Simulation summary

Crystal; Space group; Case; Theory; Remark; Result; observed
Cs2CoS2F; P-3m1, trigonal; -; BEEF-vdW; -; "theoretical widest DOS gap near the Fermi level EF 0.943 eV; theoretical ε(lowest unoccupied) − ε(highest occupied) 0.943 eV"; -
Al4Sb3P; P-43m, cubic; Te_Sb center, 1-in-24 replacement; HSE; -; "theoretical widest DOS gap near the Fermi level EF 1.412 eV; theoretical ε(lowest unoccupied) − ε(highest occupied) 0.000 eV"; -
FrTl2F7; Cmmm, orthorhombic; neutral H_i center, 30-atom supercell; ωB97X; -; "theoretical widest DOS gap near the Fermi level EF 7.187 eV; theoretical ε(lowest unoccupied) − ε(highest occupied) 7.187 eV; total magnetic moment per cell 1 Bohr magnetons"; -
UMnO4; Imma; -; vdW-DF2; -; "theoretical widest DOS gap near the Fermi level EF 0.366 eV; theoretical ε(lowest unoccupied) − ε(highest occupied) 0.000 eV"; -
In2Ga3P4As; Cm, monoclinic; neutral V_Ga center (site 2 of 3), 30-atom supercell; GGA-PBEsol; -; "theoretical widest DOS gap near the Fermi level EF 0.811 eV; theoretical ε(lowest unoccupied) − ε(highest occupied) 0.000 eV"; -
kesterite Cu2ZnSnSe4; -; -; HSE12; doubtful; theoretical widest DOS gap near the Fermi level EF 1.127 eV; band gap = 0.96 eV (300 K, direct, optical absorption)
zinc-blende MgSe; F-43m; Cr substituting for Mg, 12.5% Cr; HSE; doubtful: differences from other cells or methods may come from unequal k-meshes, smearings or other settings; "theoretical widest DOS gap near the Fermi level EF 0.966 eV; theoretical ε(lowest unoccupied) − ε(highest occupied) 0.966 eV"; undoped MgSe (zincblende, F-43m): band gap = 4.0 eV
HfSiC2; P-4m2, tetragonal; -; AK13; -; "theoretical widest DOS gap near the Fermi level EF 0.305 eV; theoretical ε(lowest unoccupied) − ε(highest occupied) 0.305 eV"; -
wurtzite ZnS; P63mc, hexagonal; Hf_Zn center, 1-in-18 replacement; GGA-PBEsol; doubtful: the moment doesn't fit the electron count, so bands are partly filled on this k-mesh; "theoretical widest DOS gap near the Fermi level EF 2.188 eV; theoretical ε(lowest unoccupied) − ε(highest occupied) 0.000 eV"; undoped ZnS (2H, P63mc): band gap = 3.91 eV (2 K, gap at Gamma)
Pb6S2Se3Te; P-3m1, trigonal; Sn_Pb center (site 1 of 3), 1-in-24 replacement; HSE; doubtful: the cells may differ in a second way, such as a distortion that only some of them made, so their differences needn't come from the stated change; "theoretical widest DOS gap near the Fermi level EF 0.709 eV; theoretical ε(lowest unoccupied) − ε(highest occupied) 0.709 eV"; -
Ga4Al3As7; P1, triclinic; neutral Al_Ga center (site 1 of 2), 42-atom supercell; GGA-PBEsol; -; "theoretical widest DOS gap near the Fermi level EF 1.124 eV; theoretical ε(lowest unoccupied) − ε(highest occupied) 1.124 eV"; -
Si3As4; P-43m, cubic; -; GGA-PBEsol; -; "theoretical widest DOS gap near the Fermi level EF 0.227 eV; theoretical ε(lowest unoccupied) − ε(highest occupied) 0.227 eV"; -
BiBO3; P21/c, monoclinic; Se_O center (site 1 of 3), 1-in-24 replacement; LDA; -; "theoretical widest DOS gap near the Fermi level EF 2.999 eV; theoretical ε(lowest unoccupied) − ε(highest occupied) 2.999 eV"; -
zircon-type ScVO4; I41/amd; W substituting for V, 1 in 6; GGA-PBEsol; -; "theoretical widest DOS gap near the Fermi level EF 2.750 eV; theoretical ε(lowest unoccupied) − ε(highest occupied) 0.000 eV"; undoped ScVO4 (I41/amd): optical gap = 3.49 eV (77 K, lowest band of the luminescence excitation spectrum)
GaAl7P7As; Cm, monoclinic; Sn_Al center (site 1 of 7), 1-in-14 replacement; MGGAC; -; "theoretical widest DOS gap near the Fermi level EF 2.279 eV; theoretical ε(lowest unoccupied) − ε(highest occupied) 0.000 eV"; -
Li2CuAsS4; I-42m, tetragonal; Ni_Li center, 1-in-8 replacement; HSE; -; "theoretical widest DOS gap near the Fermi level EF 1.070 eV; total magnetic moment per cell 1 Bohr magnetons; largest single-site spin moment (m_max) 0.928 Bohr magnetons"; -